PET-OMat-S (machine-learned potential) run on CuAl3As2Se2 [P-4m2] finished: volume = 22.8 Å³ per atom
GGA-PBEsol run on NbIr3 [Pm-3m] finished: formation energy = -0.63 eV per atom
GGA-PBEsol run on Na2Fe2OSe2 [I4/mmm] finished: volume = 16.8 Å³ per atom
PET-OMat-S (machine-learned potential) run on K2Li2SeTe [P4mm], +1.2% uniaxial strain along [110] finished: lowest optical phonon at the zone centre (negative if imaginary) = 77.70 cm⁻¹
sX-LDA run on NiAs-type PdTe, +2.4% (10-10) biaxial strain finished: calculated band gap = 0.00 eV; vs experiment: unstrained PdTe (P63/mmc): band gap 0 eV (a metal, no gap)
rev-vdW-DF2 run on TiSTe [C2/m] (remark: doubtful: it includes the strain energy of another functional's geometry) finished: formation energy = -1.08 eV per atom
rev-vdW-DF2 run on PdSe2Br6 [P-1], under 4 GPa (remark: without LO-TO splitting) finished: highest zone-center phonon = 270 cm⁻¹
r2SCAN+D3(BJ) run on InAlS3 [C2/m] finished: lattice constant a = 12.75 Å, lattice constant b = 3.685 Å, lattice constant c = 9.881 Å, density = 3.415 g/cm³, mean distance to the nearest neighbour = 2.309 Å, β of the conventional cell = 94.18 °